{"formula": "ordered Mg0.25Zn0.75O", "sg": "No. 156", "xc": "HSE06@PBE", "computed direct band gap [eV]": 2.871, "experimental value": "Mg0.25Zn0.75O (alloy, P63mc): band gap 3.83 eV (film, optical absorption)"}
{"formula": "Pb2ScTaS6", "sg": "C2/m", "xc": "TPSS", "computed direct band gap [eV]": 0.775}
{"formula": "Ge3PbTe4", "sg": "No. 65", "xc": "PBE", "computed direct band gap [eV]": 0.316}
{"formula": "Se3Y2", "sg": "No. 62", "xc": "HSE06@PBE", "computed direct band gap [eV]": 1.160}
{"formula": "O4SiTi", "sg": "No. 65", "xc": "GW (G₀W₀@PBE)", "computed direct band gap [eV]": 2.787}
{"formula": "GaMgN4ScSn", "sg": "No. 6", "xc": "PBE0", "computed direct band gap [eV]": 3.181}
{"formula": "portlandite CaH2O2", "xc": "r²SCAN+rVV10", "computed direct band gap [eV]": 4.879}
{"formula": "wurtzite AlN", "sg": "No. 186", "xc": "PBE", "computed direct band gap [eV]": 4.187, "experimental value": "band gap 6.2 eV (adamantine, 300 K)"}